Task: estimate the GW (G0W0 from r2SCAN) result for BiB₃O₆ (Pca2₁).
Answer: theoretical Eg 6.09 eV
In the lab, BiB3O6 (C2) shows a band gap of 4.55 eV (single crystal).

Task: estimate the HSE06 result for Li5PuO5 (C2/m).
Answer: theoretical Eg 3.08 eV

Q: What does HSE06 give for Sn₂RhNiLa (P4/nmm)?
A: The theoretical Eg is 0.00 eV.

Task: estimate the r2SCAN result for RhY₃O₆ (R-3).
Answer: theoretical Eg 2.29 eV

Q: What does HSE06 give for V2SiO4 (Fd-3m)?
A: The theoretical Eg is 3.08 eV.

Task: estimate the r2SCAN result for Ca2AlSn2 (C2/m).
Answer: theoretical Eg 0.00 eV

Task: estimate the HSE06 result for AgBSe₂ (C2/c).
Answer: theoretical Eg 1.72 eV

Q: What does HSE06 give for Ru₄Sr₁₁O₂₄ (I4₁/a)?
A: The theoretical Eg is 1.24 eV.

Q: What does HSE06 give for Ta3SbS8 (P63mc)?
A: The theoretical Eg is 0.00 eV.

Q: What does HSE06 give for InRbP₂S₇ (C2)?
A: The theoretical Eg is 3.18 eV.

Q: What does r2SCAN give for Pd₄Ti₂ZrP₄ (Pm)?
A: The theoretical Eg is 0.00 eV.

Task: estimate the r2SCAN+rVV10 result for CuAgCl₄ (C2/c).
Answer: theoretical Eg 0.50 eV